| Crystal | Symmetry | System | expt. | Functional | Remark | Result |
|---|---|---|---|---|---|---|
| hexagonal silicon(IV) oxide | P6_522 | +1.5% [0001] uniaxial strain, lateral dimensions fixed | unstrained SiO2 (P42/mnm): optical gap = 8.75 eV (single crystal, 290 K, optical absorption threshold) | HSE06 hybrid DFT | - | calculated smallest direct gap 7.476 eV |
| delta′-niobium(III) nitride | P6_3/mmc | starting prototype: NiAs | NbN (phase not stated): formation enthalpy = -56.2 kcal/mol, or -1.22 eV/atom (298 K) | DFT (PBE) | - | formation energy -0.98 eV per atom |
| trigonal VSiC2 | P3m1 | cell parameters taken from NbSiC2 | - | r2SCAN meta-GGA | - | density of states within about 0.4 eV of the Fermi level 0.381 states/eV per atom |
| trigonal LuGdO3 | P3m1 | - | - | r2SCAN meta-GGA | - | calculated band gap 4.41 eV |
| monoclinic Pd2Pt2GeSi3 | Pm | under 10 GPa pressure | - | r2SCAN meta-GGA | - | lattice constant a 5.529 Å; lattice constant b 3.514 Å; lattice constant c 5.983 Å; density 10.86 g/cm³; mean distance to the nearest neighbour 2.417 Å; shortest distance from Pt to its first shell of neighbours 2.403 Å |
| YFe2Si2 | I4/mmm | +2% biaxial strain in the (001) plane, other dimensions held | - | DFT (PBEsol) | doubtful | energy relative to the unstrained cell 11.78 meV/atom |
| orthorhombic Hf2S3Se | Imm2 | - | - | MACE-MPA-0 (machine-learned potential) | - | formation energy -1.51 eV per atom |
| orthorhombic bismuth orthoniobate | Cmmm | - | - | r2SCAN meta-GGA | - | mean electron effective mass 0.60 electron masses |
| cubic SiGeC4N8 | P-43m | - | - | r2SCAN meta-GGA | - | calculated smallest direct gap 4.907 eV |
| caesium-I | - | (111) plane strained biaxially by +1.5% | unstrained Cs (Im-3m): volume = 110.45 Å³/atom (5 K, diffraction) | PBE+SOC | - | volume 84.4 Å³ per atom |
| NaCl-type tin antimonide | - | - | - | LAK | doubtful | density of states within about 0.2 eV of the Fermi level 0.428 states/eV per atom |
| GaAlN2 | P3m1 | +3% uniaxial strain along [0001] | - | DFT (PBEsol) | - | volume 11.1 Å³ per atom |
| diantimony trisulfide | - | 2D form, uniaxial strain of +2% in the sheet plane, transverse to the shortest primitive vector | - | DFT-LDA | - | electron affinity 4.45 eV |
| orthorhombic CoIrSi2 | Pmn2_1 | - | - | LAK | - | density of states at the Fermi level 0.339 states/eV per atom |
| monoclinic Sn2Ge3Si3 | Pm | (001) plane strained biaxially by -1.2% | - | PET-OMAD-S (machine-learned potential) | - | energy relative to the unstrained cell 2.763 meV/atom; mean in-plane stress, positive in tension -1.537 GPa |
| tetragonal Sn2Zr3Sr3C2 | P-4m2 | - | - | DFT (PBEsol) | - | volume 22.7 Å³ per atom |